Calculations on the lanthanum iron molybdenum oxide La2FeMoO8 (space group I-4) with r2SCAN+U yield a volume of 14 Å³ per atom.

With r2SCAN+rVV10, we obtain for the rubidium iron beryllium arsenide RbFeBeAs2 (space group Cccm) a volume of 22 Å³ per atom.

Calculations on double perovskite Ba2MgUO6 with r²SCAN yield a volume of 15 Å³ per atom.

Calculations on the lanthanum chromium boride LaCr12B6 (space group R-3m) with GGA-PBEsol yield a volume of 11 Å³ per atom.

With r²SCAN, we obtain for the Na-Eu-Pt-Tl compound NaEuPt2Tl (space group Cc) a volume of 23 Å³ per atom.

Calculations on the rhenium technetium carbide Re2TcC (space group P-6m2) with GGA-PBE yield a volume of 12 Å³ per atom.

With r2SCAN+U+rVV10, we obtain for CrVO3(OH) (space group Pm) a volume of 9 Å³ per atom.

With r2SCAN+U, we obtain for the lanthanum manganese vanadium oxide La2MnVO6 (space group C2/m) a volume of 12 Å³ per atom.

Calculations on BaPd2Sb2 (space group P4/nmm) with r2SCAN+rVV10 yield a volume of 24 Å³ per atom.

With r²SCAN, we obtain for KRhTe2 (space group P-3m1) a volume of 28 Å³ per atom.

With r²SCAN, we obtain for Tl2PbGeSe4 (space group I-42m) a volume of 29 Å³ per atom.

Calculations on Zr2Si (dizirconium silicide) (space group I4/mcm) with r²SCAN yield a volume of 19 Å³ per atom. When it is measured, the volume is 19.39 Å³/atom (diffraction).

Calculations on KUS2 (space group R-3m) with r2SCAN+rVV10 yield a volume of 27 Å³ per atom.

With PBE+D3, we obtain for C5H2N3Cl (space group P1) a volume of 13 Å³ per atom.

With r2SCAN+rVV10, we obtain for Cs3As2Br3F6 (space group P321) a volume of 33 Å³ per atom.

Calculations on Li5Cl2F3 (space group P4/nmm) with r²SCAN yield a volume of 12 Å³ per atom.

Calculations on Nb3Sb (space group Pm-3n) with r²SCAN yield a volume of 18 Å³ per atom. As measured, Nb3Sb (Pm-3n) has a volume of 18.24 Å³/atom (diffraction).

With r2SCAN+U, we obtain for the cobalt indium vanadium oxide CoIn2VO6 (space group Pc) a volume of 11 Å³ per atom.

Calculations on ZrBe2H (space group P-6m2) with GGA-PBE yield a volume of 10 Å³ per atom.

With r²SCAN, we obtain for the titanium nickel gallium silicide Ti3Ni3GaSi2 (space group P-62m) a volume of 13 Å³ per atom.

With r²SCAN, we obtain for Ni5ZnAl2 (space group Pmm2) a volume of 11 Å³ per atom.

With r²SCAN, we obtain for the lanthanum zinc germanide LaZnGe2 (space group Cmcm) a volume of 22 Å³ per atom.

With r²SCAN, we obtain for the cesium palladium phosphide Cs7PdP2 (space group Cmcm) a volume of 73 Å³ per atom.

With r2SCAN+rVV10, we obtain for Cs6PtSeI2 (space group P2_1/m) a volume of 47 Å³ per atom.

With r2SCAN+rVV10, we obtain for the cesium ruthenium chloride Cs3Ru2Cl9 (space group P6_3/mmc) a volume of 28 Å³ per atom. Experimentally, it has a volume of 28.31 Å³/atom (diffraction).

With r²SCAN, we obtain for the Rb-Cd-Bi compound RbCd2Bi2 (space group I4/mmm) a volume of 34 Å³ per atom.

Calculations on the sodium aluminum phosphide Na3AlP2 (space group I-42d) with r²SCAN yield a volume of 21 Å³ per atom. In the lab, Na3AlP2 (Ibam) shows a volume of 22.63 Å³/atom (diffraction).

With r²SCAN, we obtain for the lithium vanadium technetium oxide Li4VTcO8 (space group F-43m) a volume of 10 Å³ per atom.

Calculations on MgCu2-type ThRu2 with r²SCAN yield a volume of 19 Å³ per atom. In the lab, ThRu2 (Fd-3m) shows a volume of 18.67 Å³/atom (diffraction).

With r²SCAN, we obtain for LiNdTeS (space group R-3m) a volume of 26 Å³ per atom.

Calculations on Eu3BrCl5 (space group P3m1) with r²SCAN yield a volume of 29 Å³ per atom.

Calculations on the vanadium chromium hydride VCr2H5 (space group P6_3/mmc) with r²SCAN yield a volume of 7 Å³ per atom.